* trigonal CMo2NTi4 [P-3m1, trigonal]: PBEsol DOS near E_F (about ±0.2 eV) 0.911 states/eV per atom
* monoclinic ordered Ga1.5Al0.5NP [Cm, monoclinic], +0.75% shear strain between [010] and [100]: PBEsol DOS near E_F (about ±0.2 eV) 0.085 states/eV per atom, energy relative to the unstrained structure 0.126 meV/atom, shear stress component 0.345 GPa
* Cr2NbN3 [Immm]: LDA DOS near E_F (about ±0.2 eV) 0.476 states/eV per atom, DOS spin polarization near E_F 8.85 %, largest atomic spin magnetic moment 1.842 Bohr magnetons
* cubic Au2Bi [Fd-3m, cubic]: revTPSS DOS near E_F (about ±0.2 eV) 0.229 states/eV per atom
* Heusler AlTaRu2 [Fm-3m]: PBE DOS near E_F (about ±0.2 eV) 0.031 states/eV per atom, arithmetic mean of the Voigt and Reuss shear moduli 133.3 GPa, Young's modulus E in the Hill approximation 338.1 GPa, elastic stiffness c11 430.2 GPa, elastic stiffness c12 149.0 GPa, elastic stiffness c44 128.7 GPa
* orthorhombic CGeNbSn [Pmm2, orthorhombic]: PBE DOS near E_F (about ±0.2 eV) 0.591 states/eV per atom, average band velocity magnitude at E_F 4.222 10⁵ m/s
* α-Ta: revPBE DOS near E_F (about ±0.2 eV) 1.365 states/eV per atom, average band velocity magnitude at E_F 5.775 10⁵ m/s
* cubic FeLaO3 [Pm-3m, cubic], at 6 GPa: revPBE DOS near E_F (about ±0.2 eV) 0.461 states/eV per atom, DOS spin polarization near E_F -55.47 %
* TiPdSi2 [Pmc21], +1% biaxial strain in the (100) plane: PBEsol DOS near E_F (about ±0.2 eV) 0.424 states/eV per atom, energy relative to the unstrained structure 1.137 meV/atom, mean in-plane normal stress in the tension-positive convention 1.504 GPa
* orthorhombic CoIrRuTa [Pmmm, orthorhombic]: WC DOS near E_F (about ±0.2 eV) 0.900 states/eV per atom, average band velocity magnitude at E_F 3.781 10⁵ m/s
* tetragonal Al4Ba [I4/mmm, tetragonal], +1.5% biaxial strain in the (001) plane: LDA DOS near E_F (about ±0.2 eV) 0.299 states/eV per atom, energy relative to the unstrained structure 3.106 meV/atom, mean in-plane normal stress in the tension-positive convention 1.416 GPa
* hexagonal S4SbV [P-6m2, hexagonal], on the lattice of SbVSe4: LDA DOS near E_F (about ±0.2 eV) 0.648 states/eV per atom, DOS spin polarization near E_F -33.30 %, largest atomic spin magnetic moment 0.665 Bohr magnetons
* L10 FeNi [P4/mmm, tetragonal]: revPBE DOS near E_F (about ±0.2 eV) 0.626 states/eV per atom, average band velocity magnitude at E_F 4.607 10⁵ m/s, DOS spin polarization near E_F -45.61 %, largest atomic spin magnetic moment 2.662 Bohr magnetons; vs expt.: FeNi (alloy, Fm-3m): ordered moment 2.6 μB (for Fe, neutron diffuse scattering)
* CoAl2Ni [Cm]: LDA (VWN) DOS near E_F (about ±0.2 eV) 0.510 states/eV per atom, average band velocity magnitude at E_F 3.382 10⁵ m/s
* PbGe2C [R3m], +1.6% biaxial strain in the (11-20) plane, other dimensions held: PBEsol DOS near E_F (about ±0.2 eV) 0.134 states/eV per atom, energy relative to the unstrained structure 5.320 meV/atom, mean in-plane normal stress in the tension-positive convention 2.568 GPa
* YSbTe4 [P-6m2], at 4.5 GPa: PBE DOS near E_F (about ±0.2 eV) 0.610 states/eV per atom
* orthorhombic O2PtS2Sr2 [Imm2, orthorhombic], at 9 GPa: LDA+SOC (remark: doubtful) DOS near E_F (about ±0.2 eV) 0.082 states/eV per atom
* Sb2AlNP2 [P3m1]: r2SCAN+rVV10 DOS near E_F (about ±0.2 eV) 0.248 states/eV per atom
* rhombohedral CoRu [R-3m, rhombohedral]: PBE DOS near E_F (about ±0.2 eV) 1.352 states/eV per atom, average band velocity magnitude at E_F 4.123 10⁵ m/s, DOS spin polarization near E_F -12.67 %, largest atomic spin magnetic moment 0.997 Bohr magnetons
* hexagonal ordered MnSe0.5Te0.5 [P-6m2, hexagonal]: PBE (remark: doubtful) DOS near E_F (about ±0.2 eV) 0.088 states/eV per atom
* cubic perovskite CaMoO3 [Pm-3m, cubic], at 3 GPa: PBEsol DOS near E_F (about ±0.2 eV) 0.340 states/eV per atom
* Pt5InP [P4/mmm]: PBEsol DOS near E_F (about ±0.2 eV) 0.194 states/eV per atom
* tetragonal CeLaNiO4 [I4mm, tetragonal]: PBE (remark: doubtful) DOS near E_F (about ±0.2 eV) 0.918 states/eV per atom, largest atomic spin magnetic moment 0.001 Bohr magnetons, DOS spin polarization near E_F 81.51 %
* Hf2NbCN2 [Imm2]: WC DOS near E_F (about ±0.2 eV) 0.300 states/eV per atom